Computed values

GFN1-xTB (tight binding) gives B₂PAs in I4̄2d ([110] axis strained uniaxially by -1.5%) an average volume per atom of 12.4 A^3/atom.
r2SCAN gives LaCu₂Si in R3̄m (in the LaNi₂Si lattice) a density of electronic states g(E) within roughly 0.2 eV on either side of the Fermi level of 0.558 states/eV per atom and a mean carrier speed at the Fermi energy of 4.920 10⁵ m/s.
AFQMC gives Na4HF3 in Pm-3m a cohesive energy of 3.484 eV atom⁻¹.
HSE06 gives MoN in P6₃/mmc ([0001] axis strained uniaxially by +1.5%) an average volume per atom of 9.8 A^3/atom. Experimentally, unstrained MoN (P63mc) has a volume of 10.01 Å³/atom (diffraction).